formula  symmetry  case  method  remark  result  observed
orthorhombic TaNbGe  Fmmm, orthorhombic  +2% uniaxial strain along [001], other dimensions held  WC  -  density of states within about 0.2 eV of the Fermi level 0.686 states/eV per atom  -
hexagonal BaSi2  P6/mmm, hexagonal  -2% biaxial strain in the (11-20) plane  DFT-HSE06  without LO-TO splitting  top optical phonon 449 cm⁻¹  BaSi2 (orthorhombic, Pnma): highest zone-centre phonon 486 cm⁻¹ (film, Raman microscopy)
Ag3NbSe2Te2  Cmm2  -  DFT-HSE06  -  volume 32.4 Å³ per atom  -
tetragonal ZnY2Sc  P4/mmm, tetragonal  -  DFT-HSE06  -  calculated band gap 0.00 eV  -